Calculated properties

Lu2TlC in R-3m by r2SCAN meta-GGA → average volume per atom 20.9 Å^3/atom
wurtzite aluminium arsenide in P6<sub>3</sub>mc, #186 by HSE06 hybrid DFT → average volume per atom 23.0 Å^3/atom; vs measured: AlAs (F-43m): volume 22.67 Å³/atom (diffraction)
ordered Sn<sub>0.2</sub>Ge<sub>0.8</sub>Te in R3m, #160 by HSE06+D3 → average volume per atom 28.3 Å^3/atom
tin ditelluride (SnTe<sub>2</sub>) in P-3m1, #164 by vdW-DF3-opt2 → average volume per atom 31.1 Å^3/atom
Zn2InPSe2 in Imm2, no. 44 by r2SCAN+rVV10 → average volume per atom 23.5 Å^3/atom
NOF3 in R3m by r2SCAN+rVV10 → average volume per atom 13.8 Å^3/atom
MgTeO<sub>4</sub> in I-4, #82, spin-unpolarized by r2SCAN meta-GGA → average volume per atom 21.9 Å^3/atom
CdTe<sub>2</sub> in Cc, #9 by r2SCAN+rVV10 → average volume per atom 34.9 Å^3/atom
Tm3O4F in R-3m by r2SCAN meta-GGA → average volume per atom 12.6 Å^3/atom
Mg<sub>4</sub>NbRh<sub>5</sub> in P4/m, #83 by r2SCAN meta-GGA → average volume per atom 15.0 Å^3/atom
Ba2AgO3 in Immm by DFT (PBEsol) → average volume per atom 17.6 Å^3/atom
MgAs<sub>2</sub> in P4<sub>1</sub>2<sub>1</sub>2, #92 by r2SCAN+rVV10 → average volume per atom 26.6 Å^3/atom
GeMo<sub>2</sub>O<sub>6</sub> in P4<sub>2</sub>/mnm, #136 by r2SCAN+rVV10 → average volume per atom 10.4 Å^3/atom
CaSnTe<sub>2</sub> in Pm, #6 by r2SCAN+rVV10 → average volume per atom 32.1 Å^3/atom
LiTiPtGa in P6<sub>3</sub>mc, #186 by HSE06 hybrid DFT → average volume per atom 15.4 Å^3/atom
ordered Hg<sub>0.2</sub>Zn<sub>0.8</sub>SiAs<sub>2</sub> in P1, #1 by r2SCANh → average volume per atom 21.9 Å^3/atom